compound, space group, method, result, expt.
CoF2 (cobalt fluoride), P42/mnm, r²SCAN, volumetric mass density 4.647 g/cm³; ⟨dNN⟩ 2.004 Å; lattice parameter a 4.663 Å; unit-cell edge length c 3.185 Å; average of the 6 shortest interatomic distances from the Co site 2.036 Å, "density = 4.46 g/cm³ (298 K), a = 4.695, c = 3.177 Å (diffraction)"
CuSnO2, P4mm, PBE+D3(BJ), volumetric mass density 5.811 g/cm³; ⟨dNN⟩ 2.031 Å; lattice parameter a 3.846 Å; unit-cell edge length c 4.139 Å; average of the 4 shortest interatomic distances from the Cu site 1.954 Å, -